{"formula": "Al2Ga2SSe5", "sg": "P-3m1", "xc": "PBEsol+D3", "mean density of states in a window of roughly ±0.2 eV centred on E_F [states/eV per atom]": 0.152}
{"formula": "CaGe2O5", "sg": "P-1", "case": "+1% biaxial strain in the (010) plane", "xc": "PBEsol", "strain energy [meV per atom]": 1.843, "direction-averaged in-plane stress σ_ip (positive for tension) [GPa]": 2.654}
{"formula": "RbTmO2", "sg": "R-3m", "xc": "r²SCAN", "volume per atom [Å³ per atom]": 16.7, "lab value": "volume = 16.57 Å³/atom (diffraction)"}
{"formula": "Rb2NbBr6", "sg": "C2/m", "xc": "r²SCAN", "ΔH_f [eV per atom]": -1.63}
{"formula": "PdAu6Ga", "sg": "I4/mmm", "xc": "HISS+SOC", "volume per atom [Å³ per atom]": 16.7}
{"formula": "Cs4MgCdGe2", "sg": "C2/m", "xc": "PET-MAD-S 1.6+D3(BJ) (machine-learned potential)", "ΔH_f [eV per atom]": -0.19}
{"formula": "VMnGaC", "sg": "P63mc", "xc": "MACE-MPA-0 (machine-learned potential)", "G_H [GPa]": 96.66, "E_VRH [GPa]": 243.7, "elastic modulus C11 [GPa]": 327.2, "elastic modulus C12 [GPa]": 109.5, "elastic modulus C13 [GPa]": 119.2, "elastic modulus C33 [GPa]": 208.5}
{"formula": "hexalithium uranate", "sg": "R-3m", "xc": "HSE06+BSE", "remark": "doubtful", "binding energy of the first direct exciton [eV]": 2.257}
{"formula": "CoPtAl2", "sg": "P1", "xc": "BEEF-vdW", "mean density of states in a window of roughly ±0.4 eV centred on E_F [states/eV per atom]": 0.587, "spin polarization near the Fermi level [%]": -23.61, "largest on-site spin moment [μ_B]": 0.681}
{"formula": "TaNiP", "sg": "Pnma", "xc": "r²SCAN", "mean density of states in a window of roughly ±0.4 eV centred on E_F [states/eV per atom]": 0.301}
{"formula": "MnCu4S5", "sg": "I-4", "xc": "r²SCAN", "remark": "doubtful: it includes the strain energy of another functional's geometry", "ΔH_f [eV per atom]": -0.43}
{"formula": "Ni3Ag2Al", "sg": "C2/m", "xc": "rSCAN", "calculated E_gap [eV]": 0.00}
{"formula": "NiAlCl6", "sg": "C2/m", "xc": "rev-vdW-DF2", "volume per atom [Å³ per atom]": 21.3}
{"formula": "CoCrF6", "sg": "R-3", "xc": "CHGNet 0.3.0 (machine-learned potential)", "volume per atom [Å³ per atom]": 12.5}
{"formula": "Sn2Te3", "sg": "R-3m", "case": "+3.6% biaxial (0001) strain at constant perpendicular cell length", "xc": "TM", "mean density of states in a window of roughly ±0.2 eV centred on E_F [states/eV per atom]": 0.597}
{"formula": "Sc6Bi2SbTe3", "sg": "C2/m", "xc": "r2SCAN+SOC", "volume per atom [Å³ per atom]": 26.0}
{"formula": "InBiTa2O8", "sg": "I-4", "case": "using the InBiV2O8 cell parameters", "xc": "mBJ", "electron effective mass m* [m₀]": 1.09}
{"formula": "Zn2SiO4-V", "sg": "Imma", "xc": "rigid-ion Morse (force field)", "volume per atom [Å³ per atom]": 9.6, "lab value": "volume = 9.90 Å³/atom (diffraction)"}
{"formula": "Ba2CaO3", "sg": "P-3m1", "xc": "PBEsol", "elastic modulus C33 [GPa]": 155.5, "elastic modulus C44 [GPa]": 48.68, "ν (Hill average)": 0.287, "polycrystalline longitudinal sound velocity [km s⁻¹]": 5.067, "polycrystalline transverse sound velocity [km s⁻¹]": 2.768, "Debye temperature derived from elastic moduli [K]": 349.6}
{"formula": "Ba3SiO", "sg": "Pm-3m", "xc": "r²SCAN", "volume per atom [Å³ per atom]": 30.8}
{"formula": "ScPd2Al3", "sg": "P6/mmm", "xc": "PET-OMat-S (machine-learned potential)", "softest optical mode frequency at q = 0 (negative if unstable) [cm-1]": -70.57}
{"formula": "Zr2Nb3CrN6", "sg": "P3m1", "xc": "OFR2", "remark": "doubtful: it includes the strain energy of another functional's geometry", "ΔH_f [eV per atom]": -1.36}
{"formula": "AgAlPbSe4", "sg": "I-4", "xc": "PBEsol+D3", "remark": "doubtful: it includes the strain energy of another functional's geometry", "ΔH_f [eV per atom]": -0.32}
{"formula": "La2Ag2AlInGa4", "sg": "Pmm2", "xc": "r2SCAN+rVV10+SOC", "mean density of states in a window of roughly ±0.2 eV centred on E_F [states/eV per atom]": 0.270}